Formula; Symmetry; System; Method; Remark; Calculated electronic band gap [eV]; experiment
ordered Bi2S1.5Te1.5; R3m; uniaxial strain ∥ [1-100]: +1%; PBE+D3(BJ); -; 0.28; unstrained Bi2S1.5Te1.5 (alloy, R-3m): band gap = 0.2 eV (ARPES at 10-80 K)
InGaPSb; Pmm2; under biaxial strain of +2.4% in the (100) plane, other dimensions fixed; r2SCAN meta-GGA; -; 0.00; -
Pb2ZrTiO6; P4mm; -; HSE06 hybrid DFT; -; 3.76; -
tetra-auricupride (AuCu); -; -; revPBE+D3(BJ); -; 0.00; -
PdNiGeSi; Pmc21; uniaxial strain ∥ [100]: +1.2%; DFT-LDA; -; 0.00; -
Al7GaN4P4; Pm; at 4 GPa; DFT (PBE); -; 0.00; -
CdB2ZrO6; R-3; -1% isotropic strain within the (0001) plane; r²SCAN+rVV10; -; 4.45; -
SnZnPCl; -; sheet; HSE03; -; 0.75; -
In2AlN3; P3m1; +2% biaxial strain in the (0001) plane; HSE06@PBE; -; 1.23; -
BiFeO3; P4mm; at 1 GPa; r2SCAN meta-GGA; -; 1.58; -
WSSe; P-3m1; -; PBE0@PBE; -; 1.82; WSSe (P3m1): optical gap = 1.89 eV (film, 1 layer, 4 K, reflectance contrast and photoluminescence)
Ir2Pb2O7 pyrochlore; -; -; HSE06@PBE; -; 0.48; -
K3BiCl6; Fm-3m; -; HSE06@PBE; -; 4.96; -
B1 potassium fluoride; -; uniaxial strain ∥ [001]: -2%; GW (G0W0 from LDA); -; 10.24; unstrained KF (rock salt, Fm-3m): band gap = 10.8 eV (mostly low-temperature values)
ordered HgS0.5Se0.5; P3m1; -1% isotropic strain within the (0001) plane; r²SCANh; doubtful: the k-mesh, or the interpolation on it, may be too coarse; 0.25; -
ZrPtSe4; P-3m1; uniaxial strain ∥ [11-20]: -2%; PBE+D3(BJ); -; 0.00; -
YScTa2O8; C2; shear strain of +2.25% between the [100] and [010] directions; DFT (PBE); -; 3.79; -
HfTiNb2Si4; Pm; +0.75% biaxial strain in the (100) plane; DFT (PBEsol); -; 0.00; -
SnSi2; P6/mmm; -; DFT-LDA; -; 0.00; -
MoNbSe4; P-6m2; -; r2SCAN meta-GGA; -; 0.00; -
Ga3Al3As5Bi; P3m1; -; HSE06+D3(BJ); -; 0.00; -
Y2OTe2; P-6m2; +2% uniaxial strain along [0001]; GW (G0W0 from PBE); -; 1.07; -
CoNi4Si10; C2/m; -1% isotropic strain within the (001) plane; DFT (PBE); -; 0.00; -
ZnSnO2; P4mm; 4 GPa; DFT (PBE); -; 0.93; -
Sn4ZrSe10; P-3m1; -; HSE06@PBE; -; 0.98; -
rutile-type magnesium difluoride; -; -; HSE06 hybrid DFT; -; 9.09; band gap = 12.4 eV (reflectance)
Cu2WS2Se2; Fmm2; 6 GPa; HSEsol; -; 1.03; -
Sb2TlP3; P-6m2; -; r²SCAN+rVV10; -; 0.00; -
ordered Ge0.5Sn2.5N4; F-43m; -; r2SCAN meta-GGA; -; 0.81; -
β-tridymite silicon dioxide; P63/mmc; -; DFT (PBEsol); -; 5.48; SiO2 (hexagonal, P3121): band gap = 8.9 eV (direct)
Co2Pd3Ni3Ge8; Pm; -0.8% biaxial strain in the (100) plane; DFT (PBE); -; 0.00; -
HfZrNb2O8; P-4m2; -1% isotropic strain within the (001) plane; DFT (PBE); -; 0.00; -